- Mo₄S₃Se₄Te (Pm, monoclinic), +0.5% uniaxial strain parallel to [010]: PBE+D3(BJ) V/N 19.3 Å3/atom
- Hf₃NbN₄ (C2/m, monoclinic), biaxially strained by -1.2% in the (010) plane: PET-OMat-S (machine-learned potential) V/N 11.4 Å3/atom
- In₂CTe (R3m, rhombohedral): PET-MAD-S 1.6 (machine-learned potential) V/N 24.8 Å3/atom
- Co₇Zn₅BC₂ (Pmma, orthorhombic): DFT-PBE V/N 10.4 Å3/atom
- RuIrSi₄ (R3̄m, rhombohedral): optB86b-vdW (remark: doubtful: it relaxed to a cell whose proportions differ from the given one's by over 8%) V/N 15.2 Å3/atom
- Sr₅Ni₁₇Ge₈ (Amm2, orthorhombic): DFT-PBE V/N 16.0 Å3/atom
- CsMn2P2 (I4/mmm), -1.6% biaxial strain in the (001) plane: MACE-MPA-0 (machine-learned potential) V/N 21.0 Å3/atom [experimental value: unstrained CsMn2P2 (I4/mmm): volume 23.87 Å³/atom (diffraction)]
- KNi₂Se₂ (I4/mmm, tetragonal), biaxially strained by -2% in the (001) plane: AM05 V/N 19.3 Å3/atom [experimental value: unstrained KNi2Se2 (I4/mmm): volume 20.49 Å³/atom (diffraction)]
- In₂Ga₂Se₃Te (P3m1, trigonal): PBE+D3 V/N 28.9 Å3/atom
- Ge9Si (I-4m2): DFT-PBE V/N 23.7 Å3/atom
- Ba₃SrMo₄O₁₆ (P1, triclinic), biaxially strained by +1.5% in the (010) plane: DFT-PBEsol V/N 16.1 Å3/atom
- TiWMo₂Se₆Te₂ (Cm, monoclinic): PBE+D3(BJ) V/N 21.1 Å3/atom
- Ga₂Al₂N₃As (Pm, monoclinic), +2% uniaxial strain parallel to [100]: DFT-PBEsol V/N 13.5 Å3/atom
- NbMn₂ (P6₃/mmc, hexagonal), spin polarisation off: DFT-PBE V/N 13.1 Å3/atom
- Si5C2Ge3 (I-4m2), +3% biaxial strain in the (001) plane: DFT-PBEsol V/N 16.6 Å3/atom
- TiCo (R3̄m, rhombohedral): MACE-MPA-0 (machine-learned potential) V/N 13.4 Å3/atom
- InAu₃O₂ (R3̄m, rhombohedral): PBE+D3(BJ) V/N 19.5 Å3/atom
- Sc₄O₃S₃ (P2/m, monoclinic), pressure: 8 GPa: DFT-PBEsol V/N 14.2 Å3/atom
- Ir₂PtNiSi₄ (Pm, monoclinic), +2.4% uniaxial strain parallel to [100]: LAK V/N 14.3 Å3/atom
- Hf₂GeSiO₈ (P3m1, trigonal): DFT-PBEsol V/N 23.4 Å3/atom
- VNbO₄ (I4̄m2, tetragonal), ferromagnetic (101) sheets with alternating magnetization: DFT-PBEsol V/N 11.8 Å3/atom
- Mo₃TlTe₃ (P6₃/m, hexagonal), +1.5% uniaxial strain parallel to [112̄0]: DFT-PBEsol V/N 25.1 Å3/atom [experimental value: unstrained Mo3TlTe3 (P63/m): volume 25.20 Å³/atom (diffraction)]
- CdZnS₂ (P3m1, trigonal), biaxially strained by +2.4% in the (101̄0) plane: revPBE V/N 24.6 Å3/atom
- LiAlH₄ (P4̄3m, cubic): MACE-MPA-0 (machine-learned potential) V/N 11.5 Å3/atom [experimental value: LiAlH4 (P21/c): volume 11.47 Å³/atom (diffraction)]
- Ce₂ZrO₆ (P3̄m1, trigonal), biaxially strained by -0.8% in the (0001) plane: DFT-PBE V/N 12.7 Å3/atom
- Li₂AgAl (F4̄3m, cubic): DFT-PBE V/N 15.7 Å3/atom [experimental value: volume 16.00 Å³/atom (diffraction)]
- Ni₅Ge₃ (C2/c, monoclinic), pressure: 20 GPa: PET-OMAD-S (machine-learned potential) V/N 10.9 Å3/atom
- SnZn₂Se₃ (Immm, orthorhombic): DFT (LDA) V/N 20.8 Å3/atom
- TiAl (P6̄m2, hexagonal), biaxially strained by +2% in the (0001) plane: DFT-PBE V/N 17.2 Å3/atom
- Ruddlesden-Popper Sr₂ZrO₄ (I4/mmm, tetragonal), biaxially strained by -1.5% in the (001) plane: PET-OMat-S (machine-learned potential) V/N 15.5 Å3/atom
- SiGe (P6₃/mmc, hexagonal), -2.4% uniaxial strain parallel to [112̄0]: DFT-PBEsol V/N 21.1 Å3/atom
- PbZnS₂ (R3m, rhombohedral): DFT-PBE V/N 27.0 Å3/atom